Formula, Space group, System, measured, Method, Volume [Å³ per atom]
ScIn₃O₆, "R3, rhombohedral", -2% axial strain in the [0001] direction, -, DFT-PBEsol, 12.4
AgAlTe₂, "I4̄2d, tetragonal", +2.25% isotropic strain within the (001) plane, unstrained AgAlTe2 (I-42d): volume 29.31 Å³/atom (diffraction), DFT-PBE, 31.9
SrV₂TlO₆, "P4/mmm, tetragonal", -, -, PBE+U, 12.0
fluorite-type PtAl₂, -, +1% isotropic strain within the (001) plane, unstrained PtAl2 (Fm-3m): volume 17.20 Å³/atom (diffraction), DFT-PBE, 17.6
ordered SrBr₁.₅I₀.₅, "P6̄m2, hexagonal", +0.75% isotropic strain within the (101̄0) plane, -, PET-OMAD-S+D3(BJ) (machine-learned potential), 46.0
AlSc₂N₃, "P3̄m1, trigonal", -, -, DFT-PBE, 10.5
TaW2Nb, Pmmm, -, -, DFT-PBEsol, 16.5
Nb₃AsP₂, "Cm, monoclinic", ordered Cm structure with 42% unlike-atom pairs, -, DFT-PBE, 16.5
Cd2HgZn2S5, Cm, +0.5% uniaxial strain along [010], -, Stillinger-Weber (force field), 22.8
ordered CdS₀.₅Se₀.₅, "R3̄m, rhombohedral", -, -, DFT (LDA), 20.4
LaFeO₃, "Imma, orthorhombic", -, LaFeO3 (Pnma): volume 12.11 Å³/atom (diffraction), DFT-PBEsol, 11.2
ordered W₀.₅Mo₀.₅S₂, "P6̄m2, hexagonal", -, -, PBE+D3(BJ), 17.4
K₂BaGeO₄, "I4̄, tetragonal", P = 3 GPa, -, DFT-PBEsol, 17.8
ordered W₀.₅Mo₀.₅O₃, "P4mm, tetragonal", -2% isotropic strain within the (001) plane, -, DFT-PBEsol, 13.7
ordered Mg₀.₂₅Cd₀.₂₅Zn₀.₅O, "P3m1, trigonal", -, -, CHGNet 0.3.0 (machine-learned potential), 13.5
D022 TaAl₃, -, P = 16 GPa, "TaAl3 (I4/mmm) at ambient pressure: volume 15.75 Å³/atom (293 K, diffraction)", DFT-PBE, 14.4
ZrSi, "Cmmm, orthorhombic", -, ZrSi (Cmcm): volume 17.49 Å³/atom (diffraction), DFT-r2SCAN, 18.3
ordered Cd₀.₅Zn₀.₅S₀.₇₅Se₀.₂₅, "P3m1, trigonal", -3% isotropic strain within the (0001) plane, -, Stillinger-Weber (force field), 22.1
ordered YTa₀.₅Nb₀.₅O₄, "P2, monoclinic", P = 8 GPa, -, DFT-PBE, 11.9
PbZnTe₂, "P6̄m2, hexagonal", P = 0.5 GPa, -, PBE+D3(BJ), 35.1
Cd6SeSTe4, P3, -, -, DFT-r2SCAN, 32.4
WO₃, "P4/nmm, tetragonal", -, volume 13.83 Å³/atom (diffraction), PET-OMAD-S (machine-learned potential), 13.9
ordered Ta₀.₅Nb₀.₅Ru, "P4/mmm, tetragonal", +0.8% isotropic strain within the (001) plane, -, optB88-vdW, 16.2
Be₃In, "P6̄m2, hexagonal", -, -, DFT-PBEsol, 13.2